We ran PBEsol on tetragonal intermetallic FeIr2Al4 (space group P4/mmm) and found that its electronic DOS in a window of about ±0.4 eV centered on the Fermi energy is 0.362 states/eV per atom.

When a (110)-oriented slab of intermetallic Mg4In3Ga2 (about 8 Å thick (on the ordered crystal's own axes)) is calculated with PBEsol, the WF is 3.98 eV.

When In on the Al site (In_Al) in tetragonal intermetallic RuCu3Al4 (space group P4/mmm) (1 in 16) is calculated with r²SCAN+D3(BJ)-ATM, the energy of substitution is 1.25 eV.

When RuCo2Cu (space group R3m) is calculated with MS1, the electronic DOS in a window of about ±0.4 eV centered on the Fermi energy is 0.885 states/eV per atom, the spin polarization P close to the Fermi level is -13.41 % and the largest local spin magnetic moment μ_spin is 1.821 Bohr magnetons.

When monoclinic scandium orthoaluminate (space group P21/m) is calculated with r2SCAN, the volume per atom is 11.8 Å³ per atom. Experimentally, ScAlO3 (Pnma) has a volume of 9.30 Å³/atom (293 K, diffraction).

When rhombohedral Ga4N3P(11-20) (space group R3m) (8.3 Å film) is calculated with r²SCAN+SOC, the CBM depth below vacuum is 4.24 eV.

When tetragonal erbium iron boride (ErFe2B2) (space group I4/mmm) is calculated with PBEsol, the volume per atom is 11.7 Å³ per atom. In experiments on it, the volume is 11.60 Å³/atom (diffraction).

When Ti on the In site (Ti_In) (site 2 of 5) in trigonal In5AlP2As4 (space group P3m1) (20% Ti) is calculated with r²SCAN+SOC, the total magnetic moment per cell is 0.992 Bohr magnetons, the largest local spin magnetic moment μ_spin is 0.872 Bohr magnetons and the max. abs. orbital moment on a single atom is 0.019 Bohr magnetons.

When a (110)-oriented slab of intermetallic Ir2Co2NiAl5 (about 8 Å thick ({101} on the underlying tetragonal axes)) is calculated with PBEsol, the electronic DOS in a window of about ±0.2 eV centered on the Fermi energy is 0.608 states/eV per atom.

We ran HSE06 on the (11-20) surface of rhombohedral molybdenum carbide (Mo4C3) (space group R3m) (4.5 Å film) and found that its WF is 4.12 eV.

We ran HSE06 on the (11-20) surface of rhombohedral rubidium beryllium phosphide (Rb4BeP2) (space group R-3m) (14.4 Å film) and found that its calculated bandgap energy is 0.94 eV.

When a neutral native Au interstitial (Au_i) in orthorhombic scandium gold oxide (ScAuO3) (space group Cmmm) (30-atom cell, from the pure elements) is calculated with vdW-DF2 (remark: doubtful: it includes the strain energy of another functional's geometry), the defect formation enthalpy ΔH_f is 4.97 eV.

When the (100) surface of K2PdTe2 (space group Immm) (6.0 Å film) is calculated with TASK, the WF is 3.17 eV.

We ran r²SCAN+D3(BJ) on diindium pentatelluride(II) (space group C2/c) and found that its volume per atom is 35.1 Å³ per atom. Measurements on it find a volume of 35.19 Å³/atom (diffraction).

When rhombohedral hafnium tantalum carbide (Hf2Ta2C3) (space group R3m) is calculated with r²SCAN+SOC (remark: doubtful: the average over energy may be far from the value at the Fermi level itself, and can even change the other way), the electronic DOS in a window of about ±0.4 eV centered on the Fermi energy is 0.374 states/eV per atom.

We ran r²SCAN+D3(BJ) on a sheet of SnSb3Te6 (space group Cm) (1 layer) and found that its formation energy per atom is -0.08 eV atom⁻¹.

When I on the S site (I_S) (site 4 of 4) in monoclinic rubidium indium sulfide (RbIn5S8) (space group C2/m) (1 in 16) is calculated with LDA (remark: doubtful: it includes the strain energy of another functional's geometry), the energy of substitution is 0.67 eV.

We ran PBEsol on a neutral Rb-on-Fr antisite defect (Rb_Fr) in orthorhombic francium rubidium antimonide (FrRbSb3) (space group Fmmm) (30-atom cell, from the pure elements) (remark: doubtful: it relaxed to a cell whose proportions differ from the given one's by over 8%) and found that its defect formation enthalpy ΔH_f is 0.01 eV.

When tetragonal hafnium zirconium tin oxide (HfZr2SnO8) (space group P-42m) is calculated with WC, the calculated bandgap energy is 3.89 eV.

We ran HSE06 on Pd4Cu3In2 (space group C2/m) and found that its electronic DOS in a window of about ±0.4 eV centered on the Fermi energy is 0.264 states/eV per atom, its arithmetic mean of the Voigt and Reuss shear moduli is 32.35 GPa, its Hill Young's modulus E_H is 89.94 GPa, its highest phonon frequency at q = 0 for the cell used in the calculation is 194.7 cm^-1, its Poisson's ratio (Voigt–Reuss–Hill average) is 0.390 and its polycrystalline longitudinal sound velocity is 4.171 km s⁻¹.

We ran PBEsol on hexagonal intermetallic Fe3Pt(0001) (space group P63/mmc) (6.4 Å film) and found that its mean nearest-neighbour distance is 2.556 angstrom, its film thickness measured between the outermost atomic centers is 4.293 angstrom and its shortest interatomic distance is 2.461 angstrom.

We ran PBEsol on tetragonal InGaAsSb(110) (space group P4mm) (13.4 Å film) and found that its electronic DOS in a window of about ±0.2 eV centered on the Fermi energy is 0.379 states/eV per atom.

When rhombohedral AlBAs2(11-20) (space group R3m) (9.2 Å film) is calculated with r2SCAN, the surface formation energy is 0.62 J/m².

When In on the Mn site (In_Mn) in tetragonal manganese vanadium oxide (MnV2O4) (space group I41/amd) (1 in 4) is calculated with r2SCAN (remark: not the ground state), the electronic DOS in a window of about ±0.4 eV centered on the Fermi energy is 0.422 states/eV per atom, the spin polarization P close to the Fermi level is 99.81 %, the total magnetic moment per cell is 32 Bohr magnetons and the largest local spin magnetic moment μ_spin is 4.166 Bohr magnetons.